First-principles data

* Sr2HfZrO6 (space group I4/m): PBE+U mean atomic volume 14 Å³/atom
* α-quartz SiO2 (space group P3221): PBE mean atomic volume 13 Å³/atom; vs expt.: volume = 12.55 Å³/atom (diffraction)
* orthorhombic SnHfO4 (space group Cmmm): PBE0@PBE calculated smallest direct gap 4.895 eV
* trigonal Hf3Nb3C4 (space group P3m1), external pressure of 7.5 GPa: r²SCAN mean atomic volume 14 Å³/atom
* Pb3VO4F (space group I4/mcm): PBE+U lattice constant a 6.932 Å, c lattice constant 11.96 Å
* monoclinic ordered Hf0.25Zr0.25Ti0.5O2 (space group P2): PBE (remark: doubtful) hole eff. mass (directional harmonic avg.) 1.744 m0
* monoclinic VHfF7 (space group P2_1): PBE+U maximum local spin moment 1.900 μ_B
* hexagonal LaIr3Si2 (space group P6/mmm): r²SCAN mean atomic volume 17 Å³/atom
* cubic PdSi (space group P2_13): MACE-MPA-0 (machine-learned potential) mean atomic volume 14 Å³/atom; vs expt.: PdSi (Pnma): volume = 14.51 Å³/atom (diffraction)
* orthorhombic ordered In0.75Al0.25P0.5Sb0.5 (space group Amm2): PBE D_calc 4.751 g/cm^3, mean nearest-neighbour (NN) spacing 2.595 Å, lattice constant a 4.390 Å, lattice parameter b 8.687 Å, c lattice constant 12.41 Å, In-site bond length averaged over the 4 nearest neighbours 2.715 Å
* LaTaO2S2 (space group R-3m): PBEsol electron effective mass 0.41 m0
* AlBN2 (space group Imm2), +1.6% uniaxial strain along [010]: PBE+D3(BJ) mean atomic volume 10 Å³/atom
* monoclinic B6P5As (space group Cm): optB88-vdW mean atomic volume 12 Å³/atom
* cubic MnRhNiSn (space group F-43m), external pressure of 5 GPa: PBEsol lattice constant a 6.052 Å, D_calc 10.04 g/cm^3, mean nearest-neighbour (NN) spacing 2.621 Å, shortest Sn–neighbor distance in the first coordination shell 2.621 Å, first-shell Sn bond distance (max.) 2.621 Å, volume change -2.607 %
* monoclinic Ga2Al2NP3 (space group Pm): PET-MAD-S 1.6 (machine-learned potential) formation energy per atom -0.6 eV atom⁻¹
* HfVSe4, two-dimensional structure: HSEsol (remark: doubtful: this k-mesh is coarse for a metal) electron work function 5.9 eV
* rhombohedral PbSnAs2 (space group R3m), external pressure of 4 GPa: PET-OMAD-S+D3(BJ) (machine-learned potential) mean atomic volume 28 Å³/atom
* rhombohedral ordered Ga0.5Al1.5O3 (space group R3), [0001] axis strained uniaxially by +3%: PET-OMAD-S (machine-learned potential) strain-induced change in total energy 8.692 meV/atom, uniaxial normal stress (compression negative) 10.69 GPa
* RbFe2O6 (space group Fd-3m): PET-OMat-S (machine-learned potential) mean atomic volume 14 Å³/atom
* orthorhombic RbFeSiO4 (space group Pna2_1): PBE+U lattice constant a 9.013 Å, lattice parameter b 9.566 Å, c lattice constant 5.523 Å
* zinc-blende ZnS: r2SCAN+D4 calculated smallest direct gap 2.765 eV; vs expt.: band gap = 3.6 eV (sphalerite, at Γ)
* Pb2SnSe3 (space group Cmcm): optB88-vdW (remark: doubtful: it includes the strain energy of another functional's geometry) configurational energy (P2/m ordering taken as zero) 2.341 meV/atom
* trigonal SnReS2Se2 (space group P3m1), [11-20] axis strained uniaxially by -3%: PBE+D3(BJ) mean atomic volume 21 Å³/atom
* wurtzite AlP (space group P6_3mc): rSCAN mean atomic volume 20 Å³/atom
* rhombohedral ordered LiTa0.5Nb0.5O3 (space group R3), [11-20] axis strained uniaxially by -3%: PBEsol mean atomic volume 10 Å³/atom
* β-Ge3N4 (space group P63/m), +1.5% biaxial strain in the (0001) plane: r²SCAN (remark: doubtful: it includes the strain energy of another functional's geometry) strain-induced change in total energy 1.952 meV/atom
* hexagonal PbSrSn2O6 (space group P-6m2): r²SCAN (remark: doubtful) hole eff. mass (directional harmonic avg.) 1.294 m0
* trigonal GeBi3SbTe7 (space group P3m1): rVV10 formation energy per atom -0.2 eV atom⁻¹
* tetragonal ordered Zr0.25Ti0.75O2 (space group P-4m2), [001] axis strained uniaxially by +3%: PBE lattice constant a 3.824 Å, c lattice constant 10.28 Å, D_calc 4.007 g/cm^3, mean nearest-neighbour (NN) spacing 1.977 Å, shortest Zr–neighbor distance in the first coordination shell 2.023 Å, first-shell Zr bond distance (max.) 2.243 Å
* cubic CoNiCuIn (space group F-43m), cell parameters taken from CoNiCuAl: PBEsol mean nearest-neighbour (NN) spacing 2.443 Å, In-site bond length averaged over the 8 nearest neighbours 2.443 Å
* rock-salt KBr (space group Fm-3m): GW (G₀W₀@PBE) calculated electronic band gap 7.2 eV; vs expt.: band gap = 7.6 eV
* orthorhombic Ca2Cr2O5 (space group Pbam), +2% (001) biaxial strain: r²SCAN (remark: not the ground state; doubtful) strain-induced change in total energy 5.768 meV/atom